Computed values

## monoclinic ordered ZnSe₀.₂₅S₀.₅Te₀.₂₅ (No. 8), +2.4% axial strain in the [100] direction
r2SCAN results
remark: without LO-TO splitting
highest zone-center phonon: 290 cm⁻¹

## zinc-blende MgTe, biaxial ε_∥ = -2%, (111) plane
WC results
energy relative to the unstrained cell: 5.221 meV/atom
mean in-plane stress, positive in tension: -1.262 GPa

## rhombohedral scandium vanadium oxide ScV₃O₆ (No. 146)
OFR2 results
remark: doubtful: it includes the strain energy of another functional's geometry
formation energy: -2.73 eV per atom

## rhombohedral ordered GaSe₀.₅S₀.₅ (No. 160), biaxial ε_∥ = +2%, (0001) plane
PET-OMAD-S+D3(BJ) (machine-learned potential) results
energy relative to the unstrained cell: 6.568 meV/atom
mean in-plane stress, positive in tension: 2.368 GPa

## ScInCO (R-3m)
SevenNet-0 (machine-learned potential) results
volume: 14.2 Å³ per atom

## tetragonal Sr₂SH₂ (No. 139)
LDA results
formation energy: -1.28 eV per atom

## rhombohedral GaBP₂ (No. 160), biaxial ε_∥ = +1%, (0001) plane
evGW@r²SCAN results
calculated band gap: 1.46 eV

## 1T-VSe₂
r²SCAN+D3(BJ) results
magnetic moment: 0.35 μB per atom

## TiCo2Ge (I4/mmm)
LDA results
magnetic moment: 0.41 μB per atom
lab value: TiCo2Ge (Fm-3m): saturation moment per atom 0.4975 μB (polycrystal, 2 K, SQUID-VSM saturation magnetization)

## GaGeO3 (P-31m), -3.6% uniaxial strain along [11-20], other dimensions held
PBEsol results
static dielectric constant: 9.6

## wolframite-type GaTaO₄
OFR2 results
volume: 10.6 Å³ per atom

## MgTiPtIr (F-43m)
HSE12s results
lowest optical phonon at the zone centre (negative if imaginary): 113.2 cm⁻¹